Calculated properties

DFT-r2SCAN predicts that monoclinic AgZn₂AlSe₃S in #8 has a mean atomic volume of 22.8 Å^3/atom.

DFT-r2SCAN predicts that orthorhombic Ta₂SiGe in #65 has a mean atomic volume of 16.1 Å^3/atom.

DFT-r2SCAN predicts that orthorhombic TaW₂Ge₆ in #21 has a mean atomic volume of 15.4 Å^3/atom.

DFT-PBEsol predicts that GaAl6BN8 in F-43m (at 6 GPa) has a mean atomic volume of 9.7 Å^3/atom.

PET-OMat-S (machine-learned potential) gives cubic AuBiIn in #216 a mean atomic volume of 27.4 Å^3/atom.

DFT-HSE06 gives cubic NbRu₂Al in #225 (-0.8% uniaxial strain along [001]) a mean atomic volume of 14.3 Å^3/atom. As measured, unstrained NbRu2Al (Fm-3m) has a volume of 14.43 Å³/atom (diffraction).

DFT (LDA) predicts that TiAg in Pmma (remark: doubtful) has a mean atomic volume of 15.8 Å^3/atom. As measured, TiAg (P4/mmm) has a volume of 17.17 Å³/atom (diffraction).

r2SCAN+D3(BJ) predicts that 1T-TiSe2 in P-3m1 has a mean atomic volume of 21.8 Å^3/atom. In the lab, it shows a volume of 21.80 Å³/atom (diffraction).

DFT-HSE06 gives orthorhombic Cu₂SiS₂Te in #44 (at 12 GPa) a mean atomic volume of 18.0 Å^3/atom.

DFT-r2SCAN predicts that tetragonal Ir₂PtNiAl₂ in #99 has a mean atomic volume of 13.3 Å^3/atom.

PBE0 predicts that trigonal In₄Al₂P₃As₃ in #156 (at 4 GPa) has a mean atomic volume of 23.8 Å^3/atom.

DFT-PBEsol gives orthorhombic Li₂SiS₃ in #36 (at 8 GPa) a mean atomic volume of 16.6 Å^3/atom.